Calculated properties

According to DFT-PBE, W₂ZnMgO₈ in P2, no. 3 (-1% equibiaxial strain in (001)) has a computed bandgap energy of 3.1 eV.

At the hybrid DFT (HSE06) level, Y₂O₃ in R3m, no. 160 shows a computed bandgap energy of 4.6 eV. When Y2O3 (cubic, Ia-3) is measured, the band gap is 5.6 eV.

At the HSEsol level, rhombohedral Al₄C₃ (+2.4% strain applied along the [11̄00] axis) shows a computed bandgap energy of 1.9 eV. Measurements on unstrained Al4C3 (R-3m) find a band gap of 2.3 eV (single crystal, optical absorption).

At the HSE03 level, BiSbO4 in Cmmm (on the lattice of BiVO4) shows a computed bandgap energy of 1.5 eV.

According to GLLB-SC, MgCaTe₂ in P3m1, no. 156 (+1.2% equibiaxial strain in (0001)) has a computed bandgap energy of 4.4 eV.

According to DFT-PBE, La2CoHfO6 in Fm-3m (remark: not the ground state) has a computed bandgap energy of 0.0 eV.

At the DFT-PBEsol level, TiSiO4 in P2 (+0.8% uniaxial strain along [010]) shows a computed bandgap energy of 4.0 eV.

According to HSE06@PBE, Al2InGa3As6 in P31m (+1.6% biaxial strain in the (0001) plane) has a computed bandgap energy of 1.0 eV.